[HSE06@PBE] RbAuSe (Cmcm, No. 63), (100) biaxial strain, ε∥ = +2.4%, ε⊥ = 0: calculated minimum vertical band gap = 2.823 eV
[HSE] α-molybdenum ditelluride: calculated band gap Eg = 1.17 eV; vs experimental value: band gap 0.96 eV (2H (alpha), 77 K, scanning tunneling spectroscopy)